MoSi2-type Au2Al [I4/mmm] (-2% uniaxial strain along [001]) was studied in PET-OMat-S (machine-learned potential) (remark: without LO-TO splitting), where its highest phonon wavenumber at q = 0 (without LO–TO splitting) equals 172 cm^-1.
orthorhombic ordered NiGe0.5Si0.5 [#26] was studied in optB86b-vdW (remark: doubtful: it includes the strain energy of another functional's geometry), where its formation energy equals -0.4 eV/atom.
trigonal CaZn2S2Se [#156] was studied in PBEsol, where its conduction-band effective mass equals 0.16 m0.
Within EAM (force field), trigonal TiCo2Cu [#156] (remark: without LO-TO splitting) is found to have a highest phonon wavenumber at q = 0 (without LO–TO splitting) of 309 cm^-1.
Within PBEsol, alpha-cristobalite silicon dioxide [#92] (biaxially strained by +1.2% in the (001) plane) (remark: without LO-TO splitting) is found to have a highest phonon wavenumber at q = 0 (without LO–TO splitting) of 1190 cm^-1. When unstrained SiO2 (P41212) is measured, the highest zone-centre phonon is 1196 cm⁻¹ (powder, infrared spectroscopy).
rhombohedral HfZr2NbSe8 [#160] (at 4 GPa) was studied in PBEsol, where its electronic density of states near the Fermi level (within about 0.4 eV) equals 0.425 states/eV per atom.
Within rev-vdW-DF2, trigonal PbHfCO [#156] is found to have an atomic volume of 19 Å³ per atom.
Within WC, rhombohedral Mn2NiAuSb2 [#160] is found to have a calculated bandgap energy of 0.0 eV.
orthorhombic ordered NbW0.5Mo1.5 [#35] (-3% biaxial strain parallel to (001), zero out-of-plane strain) was studied in PBE, where its electronic density of states near the Fermi level (within about 0.2 eV) equals 0.516 states/eV per atom, its strain energy equals 55.23 meV per atom and its average in-plane stress (σxx + σyy)/2 (tensile > 0) equals -18.58 GPa.
Within PBE, trigonal CoIr2 [#164] is found to have a total magnetic moment per atom of 0.5 Bohr magnetons per atom.
trigonal tellurium [#152] was studied in PBE+D3(BJ), where its atomic volume equals 33 Å³ per atom. Experimentally, it has a volume of 34.00 Å³/atom (diffraction).
Within PBE, triclinic YInGeSiO7 [#1] is found to have a conduction-band effective mass of 0.40 m0.
Within PBEsol, hexagonal ordered Si0.5Ge0.5 [#194] (remark: doubtful) is found to have an electronic density of states near the Fermi level (within about 0.2 eV) of 0.350 states/eV per atom.
hexagonal Ru6Ge2Si [#174] was studied in PBEsol, where its atomic volume equals 14 Å³ per atom.
Within PBEsol, orthorhombic MnCoNi2 [#47] is found to have a d_max from Ni to its first coordination shell of 2.525 Å.
Within LDA, trigonal Ga2AlSb3 [#156] is found to have a harmonic mean of the directional hole effective masses of 0.066 m0.
Within PBE, trigonal YIn2N3 [#164] is found to have a calculated bandgap energy of 0.7 eV.
chalcopyrite magnesium silicon nitride [#122] (-2.25% uniaxial strain parallel to [110]) was studied in PW91, where its calculated bandgap energy equals 3.5 eV. As measured, unstrained MgSiN2 (wurtzite-type superstructure, orthorhombic, Pna21) has a band gap of 5.6 eV (powder, X-ray absorption and emission spectroscopy).
rhombohedral Al7P2As5 [#160] (biaxially strained by +1% in the (0001) plane) was studied in GFN1-xTB (tight binding), where its atomic volume equals 22 Å³ per atom.
rhombohedral AlBNAs [#160] (biaxially strained by -2.25% in the (0001) plane) was studied in CHGNet 0.3.0 (machine-learned potential), where its strain energy equals 5.978 meV per atom and its average in-plane stress (σxx + σyy)/2 (tensile > 0) equals -3.301 GPa.
SbFeNi2O6 [P21/c] was studied in r2SCAN, where its maximum local spin moment equals 4.120 μB.
A nanosheet of BiScSeTe2 (uniaxial strain of +4.8% parallel to the shortest primitive vector, no Poisson relaxation) was studied in r2SCAN, where its conduction band minimum below the vacuum level equals 4.8 eV.
Within PBE+D3(BJ), TaMoS4 [P-6m2] (+1.2% biaxial strain in the (0001) plane) is found to have a lattice parameter a of 3.264 Å, a cell length c of 11.97 Å, a volumetric mass density of 6.094 g/cm^3, an average distance from each atom to its closest neighbor of 2.441 Å, a minimum first-shell distance around Ta of 2.459 Å and a d_max from Ta to its first coordination shell of 2.459 Å.
Within AM05, tetragonal Ba2HfZrO6 [#123] is found to have a calculated smallest direct gap of 3.434 eV.